ordered AlP0.25As0.75 [Amm2] / PBE / energy relative to the I-42m order: 2.880 meV/atom
ordered Ga0.5Al0.5Bi [P3m1] / MACE-MPA-0 (machine-learned potential) / formation energy: 0.04 eV per atom
ZrSeTe, 2D sheet, in-plane ε_xx = ε_yy = -1.5% / vdW-DF-cx (remark: doubtful) / work function: 4.90 eV
tetragonal Rb2KScF6 / r2SCAN / formation energy: -3.58 eV per atom
ordered In0.5Ga0.5AlS3 [Pm] / PBEsol / density: 3.147 g/cm³ / mean distance to the nearest neighbour: 2.258 Å / lattice constant a: 5.806 Å / lattice constant b: 3.661 Å / lattice constant c: 10.70 Å / β of the conventional cell: 90.30 °
B2 FeRh [Pm-3m] / optB88-vdW / elastic Debye temperature: 383.6 K
AgScF4 [R-3m] / rSCAN / formation energy: -3.19 eV per atom
Ca2AuN [Fm-3m], at 5 GPa / AM05 (remark: doubtful: the gap is so narrow that the bands may be inverted) / hole mass (harmonic mean over directions): 0.228 m_e
sodalite-type Ca4Al6O12S [I-43m] / SevenNet-l3i5+D3(BJ) (machine-learned potential) / bulk modulus: 92 GPa
CuSbTe2 [R3m], P = 6 GPa / LDA / density of states within about 0.2 eV of the Fermi level: 0.515 states/eV per atom / mean Fermi velocity: 7.063 10⁵ m/s
ordered NbS0.5SeTe0.5 [P3m1] / PBE / calculated band gap: 0.00 eV
24R-SiC / rSCAN (remark: doubtful: it includes the strain energy of another functional's geometry) / formation energy: -0.35 eV per atom [experimental value: SiC (β, cubic, F-43m): formation enthalpy = -65.3 kJ/mol (298 K)]
Hf3W3CN5 [P3m1] / PBEsol (remark: doubtful: it includes the strain energy of another functional's geometry) / formation energy: -0.90 eV per atom
Ag3Cu4Al3 [P3m1] / PET-MAD-S 1.6 (machine-learned potential) (remark: without LO-TO splitting) / highest zone-center phonon frequency: 317 cm⁻¹
In2Al2N3Sb [P3m1], P = 0.5 GPa / r²SCAN+D4 / density of states within about 0.2 eV of the Fermi level: 0.122 states/eV per atom
PbGaGeH [P3m1] / PBE / density of states within about 0.2 eV of the Fermi level: 0.184 states/eV per atom / mean Fermi velocity: 5.773 10⁵ m/s
fcc Th, face-centered cubic starting structure / r²SCAN+rVV10 / density of states within about 0.2 eV of the Fermi level: 1.220 states/eV per atom / mean Fermi velocity: 6.762 10⁵ m/s
Pb2SbCl [P3m1] / r2SCAN / volume: 36.8 Å³ per atom
Ge3Hf3N8 [P-6] / rSCAN / mean electron effective mass: 0.33 electron masses
ordered W0.5Mo0.5SSe [Pm], (001) biaxial strain, ε = +3% / r²SCAN+D3(BJ) (remark: doubtful) / mean electron effective mass: 0.53 electron masses
TaWCr2P4 [Amm2] / rSCAN / volume: 13.6 Å³ per atom
ordered Al0.5In0.5N [R-3m], uniaxially strained by +0.75% along [0001] / LDA / mean transverse strain: -0.128 %
AlP [P63mc], P = 10 GPa / r²SCAN+D4 / lowest optical phonon at the zone centre (negative if imaginary): 91.50 cm⁻¹ / mean electronic relative permittivity: 7.397 [experimental value: AlP (F-43m) at ambient pressure: electronic permittivity = 7.54]
clinocervantite (SbO2), uniaxially strained by +3% along [100] / PET-OMAD-S+D3(BJ) (machine-learned potential) / volume: 12.6 Å³ per atom [experimental value: unstrained SbO2 (C2/c): volume = 12.66 Å³/atom (diffraction)]